DFT results

Formula	Space group	Case	Functional	Volume [Å³/atom]	experimental value
Cs2SrF4	I4/mmm	-	MS1	24.7	-
Cu₃Ni₃Ru₃Nb₂Ta	P1̄	-	r2SCAN+rVV10	13.1	-
CuCr₂MnN	P4/mmm	-	DFT (PBEsol)	10.5	-
Ta7Cr	Cmmm	-	optB88-vdW	17.4	-
β-Li₃N	-	-	PET-OMat-S+D3(BJ) (machine-learned potential)	7.9	Li3N (P6/mmm): volume 11.36 Å³/atom (diffraction)
BiInCdMg	Pmmm	ε_[001] = -1.6%, uniaxial	DFT-LDA	23.9	-
Al₂InNAs₂	P3m1	ε_biax = -1.5% in the (0001) plane	SCAN0	19.2	-
LuLaLi₂Te₄	P2/m	-	AM05	28.7	-
AgW₄	I4/m	-	r2SCAN meta-GGA	16.2	-
Ga₂Al₂SrBaO₈	P3̄	ε_biax = -0.5% in the (0001) plane	r2SCAN meta-GGA	14.0	-
4H-ZnS	P63mc	+2.4% uniaxial strain along [11-20]	PET-OMat-S (machine-learned potential)	20.4	unstrained ZnS (4-layer polytype, P63mc): volume 19.81 Å³/atom (diffraction)
Rh₃ScY₂	P4/mmm	-	r2SCAN meta-GGA	18.8	-